- indium aluminum gallium oxide InAl$_2$GaO$_6$ (R3, #146): PBEsol average volume per atom 9.8 A^3/atom
- ordered Zr$_{0.5}$Ti$_{0.5}$O$_2$ (P-4m2, #115): WC calculated band gap E$_g$ 2.36 eV [experiment: Zr0.5Ti0.5O2 (alloy, Pbcn): band gap = 3.65 eV (diffuse reflectance at room temperature)]